- K2Ca(CO3)2 (R-3m): PBE shear modulus (isotropic average) 21.0 GPa, aggregate Young's modulus 53.8 GPa, polycrystalline Poisson's ratio ν 0.279, elastic stiffness coefficient c11 106 GPa, elastic stiffness coefficient c12 32.0 GPa, elastic stiffness coefficient c13 21.0 GPa
- antifluorite Mg2Si: r²SCANh shear modulus (isotropic average) 52.3 GPa, aggregate Young's modulus 121 GPa, polycrystalline Poisson's ratio ν 0.159, elastic stiffness coefficient c11 131 GPa, elastic stiffness coefficient c12 23.4 GPa, elastic stiffness coefficient c13 23.4 GPa [expt.: shear modulus 47.6 GPa (Voigt average from measured stiffnesses), Young's modulus 110 GPa (resonant ultrasound), Poisson's ratio 0.18, C11 121 GPa, C12 22 GPa]
- half-Heusler ErPdSb: revPBE shear modulus (isotropic average) 42.5 GPa, aggregate Young's modulus 109 GPa, polycrystalline Poisson's ratio ν 0.287, elastic stiffness coefficient c11 134 GPa, elastic stiffness coefficient c12 60.9 GPa, elastic stiffness coefficient c13 60.9 GPa [expt.: Young's modulus 123 GPa (half-Heusler, polycrystal, spark plasma sintered, PEM)]
- Cd2SiO4 (Fddd): optB88-vdW shear modulus (isotropic average) 41.1 GPa, aggregate Young's modulus 111 GPa, polycrystalline Poisson's ratio ν 0.346, elastic stiffness coefficient c11 181 GPa, elastic stiffness coefficient c12 65.1 GPa, elastic stiffness coefficient c13 128 GPa
- yttrium iron garnet (Fe5O12Y3): LDA shear modulus (isotropic average) 71.9 GPa, aggregate Young's modulus 189 GPa, polycrystalline Poisson's ratio ν 0.317, elastic stiffness coefficient c11 270 GPa, elastic stiffness coefficient c12 123 GPa, elastic stiffness coefficient c13 123 GPa [expt.: shear modulus 78.33 GPa (garnet, 293 K, Hill average of single-crystal elastic constants, ultrasonic pulse), Young's modulus 200 GPa (microwave ferrite substrate), Poisson's ratio 0.294 (garnet, cubic, 293 K, Hill average of single-crystal constants, ultrasonic pulse), C11 269 GPa (garnet, single crystal, 298 K), C12 110.6 GPa (garnet, 298 K)]
- InNbO4 (P2/c): RPBE shear modulus (isotropic average) 52.5 GPa, aggregate Young's modulus 141 GPa, polycrystalline Poisson's ratio ν 0.342, elastic stiffness coefficient c11 224 GPa, elastic stiffness coefficient c12 114 GPa, elastic stiffness coefficient c13 123 GPa
- HT-CoLiO2: vdW-DF2 shear modulus (isotropic average) 76.5 GPa, aggregate Young's modulus 193 GPa, polycrystalline Poisson's ratio ν 0.262, elastic stiffness coefficient c11 323 GPa, elastic stiffness coefficient c12 88.8 GPa, elastic stiffness coefficient c13 55.1 GPa [expt.: shear modulus 80 GPa (pulse-echo ultrasound), Young's modulus 198 GPa (pulse-echo ultrasound), Poisson's ratio 0.24 (pulse-echo ultrasound)]
- BaMnF4 (Cmc21): vdW-DF-cx shear modulus (isotropic average) 21.4 GPa, aggregate Young's modulus 56.7 GPa, polycrystalline Poisson's ratio ν 0.325, elastic stiffness coefficient c11 133 GPa, elastic stiffness coefficient c12 40.1 GPa, elastic stiffness coefficient c13 56.6 GPa
- hexagonal CCr2Ga (P6_3/mmc): revPBE+D3 shear modulus (isotropic average) 136 GPa, aggregate Young's modulus 329 GPa, polycrystalline Poisson's ratio ν 0.211, elastic stiffness coefficient c11 351 GPa, elastic stiffness coefficient c12 79.5 GPa, elastic stiffness coefficient c13 123 GPa
- trigonal Ni31Si12 (P321): r²SCAN+D4 shear modulus (isotropic average) 78.2 GPa, aggregate Young's modulus 211 GPa, polycrystalline Poisson's ratio ν 0.347, elastic stiffness coefficient c11 350 GPa, elastic stiffness coefficient c12 187 GPa, elastic stiffness coefficient c13 163 GPa [expt.: Ni31Si12 (P321): Young's modulus 177 GPa (average in polycrystalline thin film)]
- cubic B6Nd (Pm-3m): vdW-DF3-opt2 shear modulus (isotropic average) 111 GPa, aggregate Young's modulus 276 GPa, polycrystalline Poisson's ratio ν 0.243, elastic stiffness coefficient c11 473 GPa, elastic stiffness coefficient c12 32.8 GPa, elastic stiffness coefficient c13 32.8 GPa [expt.: C11 469 GPa (single crystal, 200 K, ultrasonic), C12 73 GPa (single crystal, 200 K, ultrasonic)]
- MnWO4 (P2/c): revTPSS shear modulus (isotropic average) 56.9 GPa, aggregate Young's modulus 149 GPa, polycrystalline Poisson's ratio ν 0.311, elastic stiffness coefficient c11 190 GPa, elastic stiffness coefficient c12 89.2 GPa, elastic stiffness coefficient c13 102 GPa